Within GFN1-xTB (tight binding), fcc Ir (Fm-3m) is found to have a shear modulus (Hill average) of 108.5 GPa, a Young's modulus (Hill average) of 277.8 GPa, an elastic constant C11 of 348.1 GPa, an elastic constant C12 of 142.0 GPa, an elastic constant C44 of 112.2 GPa and a Poisson's ratio (Hill average) of 0.280. Measurements on it find a shear modulus of 220 GPa (298 K), a Young's modulus of 528 GPa (fcc, 293 K), a C11 of 580 GPa (single crystal, 300 K), a C12 of 242 GPa (single crystal, 300 K), a C44 of 256 GPa (single crystal, 300 K) and a Poisson's ratio of 0.26 (fcc, 298 K, annealed).